DFT results

[DFT (r2SCAN)] AgCuSrSiSSe3 (space group No. 1), using the SrCuAgGeSSe3 cell parameters: lowest optical phonon at the zone centre (negative if imaginary) = 27.88 cm⁻¹
[hybrid DFT (HSE06)] InHf2 (space group No. 194): density of states within about 0.4 eV of the Fermi level = 0.739 states/eV per atom, shear modulus (Hill average) = 54.21 GPa, Young's modulus (Hill average) = 140.1 GPa, elastic constant C11 = 191.4 GPa, elastic constant C12 = 113.1 GPa, elastic constant C13 = 43.15 GPa
[DFT-LDA] GeSe (space group P3m1) (remark: doubtful: the gap is so narrow that the bands may be crossed or inverted): calculated smallest direct gap = 0.923 eV; vs expt.: GeSe (orthorhombic layered, Pnma): smallest direct gap = 1.21 eV (300 K, photoreflectance)
[Stillinger-Weber (force field)] HgCd4S4Te (space group No. 119): lowest optical phonon at the zone centre (negative if imaginary) = 52.47 cm⁻¹
[DFT (r2SCAN)] cubic perovskite CaCsBr3 (space group No. 221), -0.5% uniaxial deformation along [001]: volume = 37 Å³ per atom
[DFT (r2SCAN)] GaSc6N7 (space group No. 71): lowest optical phonon at the zone centre (negative if imaginary) = 39.07 cm⁻¹
[AK13] AuKRbP (space group No. 11): hole mass (harmonic mean over directions) = 2.564 m_e
[hybrid DFT (HSE06)] MoZnN2 (space group No. 194): volume = 10 Å³ per atom
[LAK] Ni4LaGe (space group No. 65): calculated band gap = 0.0 eV
[TPSSh] BeCdSi2As4 (space group I-4), -0.75% uniaxial strain along [001]: volume = 21 Å³ per atom
[PET-MAD-S 1.6 (machine-learned potential)] WPbCaO6 (space group No. 149): elastic constant C44 = 35.79 GPa, Poisson's ratio (Hill average) = 0.327, longitudinal speed of sound in a polycrystal = 4.656 km/s, transverse speed of sound in a polycrystal = 2.362 km/s, elastic Debye temperature = 327.6 K
[hybrid DFT (HSE06)] RhMo3 (space group No. 223): density of states within about 0.2 eV of the Fermi level = 0.742 states/eV per atom
[rSCAN] wurtzite SiGe (space group No. 186): volume = 21 Å³ per atom
[optB88-vdW] Au2Rb2Se3S (space group No. 38): calculated smallest direct gap = 1.323 eV
[rMS-RPBEl] AlSb (space group No. 194): density of states within about 0.2 eV of the Fermi level = 0.361 states/eV per atom, mean Fermi velocity = 8.115 10⁵ m/s
[SevenNet-0 (machine-learned potential)] MgYScNi2 (space group I-4m2): lowest optical phonon at the zone centre (negative if imaginary) = 88.15 cm⁻¹
[DD-r2SCANH] InGeO3 (space group No. 162): calculated smallest direct gap = 4.308 eV
[SOGGA] Mg3CaH4N4 (space group No. 3): electron effective mass = 0.29 electron masses
[MACE-MPA-0 (machine-learned potential)] Zn2CdMgS4 (space group No. 160): volume = 22 Å³ per atom
[r2SCAN+D3(BJ)] NaLaSe2 (space group R-3m): formation energy = -2.0 eV per atom
[DFT (r2SCAN)] Pd4Au (space group Immm), +1.5% biaxial strain in the (010) plane: density of states within about 0.2 eV of the Fermi level = 1.682 states/eV per atom, energy relative to the unstrained cell = 1.364 meV/atom, mean in-plane stress, positive in tension = 0.883 GPa
[LDA (VWN)] CaLi2OTe (space group No. 123): electron effective mass = 0.31 electron masses
[DFT (r2SCAN)] HfLa2SrO6 (space group No. 148): volume = 16 Å³ per atom
[hybrid DFT (HSE06)] Sr2GeO4 (space group Ama2), -3% biaxial strain in the (010) plane, other dimensions held: calculated band gap = 5.1 eV